When FeCoB2 (Pmn2_1, No. 31) is calculated with PET-OMat-S (machine-learned potential), the cell volume per atom is 7.9 Å³ per atom.
When Be2Zn2Se3Te (Pmm2, No. 25) is calculated with SevenNet-l3i5 (machine-learned potential), the Debye temperature from elastic constants is 288.1 K.
When a neutral gallium vacancy in GaAlO3 (R3c, No. 161) (40-atom supercell, referenced to the pure elements) is calculated with PET-OMat-S+D3(BJ) (machine-learned potential), the formation enthalpy is 8.88 eV.
We ran DFT (PBEsol) on MoP2 (C2/m, No. 12) and found that its unit cell dimension a is 8.448 angstrom, its b is 3.128 angstrom, its c-axis length is 7.452 angstrom, its volumetric mass density is 6.102 g cm⁻³, its average nearest-neighbour interatomic distance is 2.383 angstrom and its angle between the a and c axes of the conventional cell is 119.2 degrees. Experimentally, MoP2 (C2/m) has c = 7.472 Å (X-ray diffraction, on the paper's own axes).
When MgSiN2 (11-20) (P3m1, No. 156) (slab thickness = 6.2 Å) is calculated with DFT (PBE), the electron affinity χ is 3.13 eV.
We ran DFT (PBEsol) on germanium-site indium in TaTi3Si3Ge (Pmm2, No. 25) (1 in every 4 substituted) and found that its average DOS within approximately ±0.4 eV of the Fermi level is 0.610 states/eV per atom.
When Pt3Au (111) (Pm-3m, No. 221) (slab thickness = 11.6 Å) is calculated with MACE-MPA-0 (machine-learned potential), the surface energy per unit area is 1.29 J/m².
We ran DFT (LDA) on Pb substituting for Al (site 2 of 3) in Ga2Al3P4As (Cm) (1 in 9) (remark: doubtful) and found that its total spin moment per cell is 0.205 Bohr magnetons and its maximum local spin moment is 0.024 Bohr magnetons.
We ran DFT (PBEsol) on Mo2ZrTi2N5 (C2/m) and found that its average DOS within approximately ±0.4 eV of the Fermi level is 0.432 states/eV per atom.
We ran DFT (LDA) on ordered Mg0.25Cd0.75O (010) (Cm, No. 8) (slab thickness = 8.9 Å) and found that its electron affinity χ is 5.28 eV.
When the (100) surface of ε-Cu3Sn (Pmmn) (8.5 Å film) is calculated with DFT (r2SCAN), the work function Φ is 4.66 eV.
When silicon-site gallium (site 1 of 3) in orthorhombic BaSi2 (1 in every 16 substituted) is calculated with DFT (PBE) (remark: doubtful: the moment doesn't fit the electron count, so bands are partly filled on this k-mesh), the calculated largest eigenvalue gap in the neighborhood of the Fermi level is 0.451 eV and the calculated occupied-unoccupied gap is 0.000 eV. In the lab, undoped BaSi2 (Pnma) shows a band gap of 1.3 eV.
When ordered Ge0.75Si0.25 (10-10) (P6_3mc, No. 186) (H-terminated 3.5 Å slab) is calculated with HSE06@PBE, the calculated bandgap energy is 2.35 eV.
When a neutral tellurium vacancy (site 3 of 5) in ordered Mg0.4Cd0.6Te (Cm, No. 8) (30-atom supercell, referenced to the pure elements) is calculated with MACE-MPA-0 (machine-learned potential), the formation enthalpy is 3.81 eV.
When a neutral H interstitial in Ti3CN2 (P-3m1) (48-atom cell, from the pure elements) is calculated with r²SCAN+rVV10 (remark: doubtful: it includes the strain energy of another functional's geometry), the formation enthalpy is 1.73 eV.
When Ga2AlP3 (100) (I-4m2, No. 119) (slab thickness = 5.8 Å) is calculated with DFT (PBEsol), the electron affinity χ is 5.16 eV.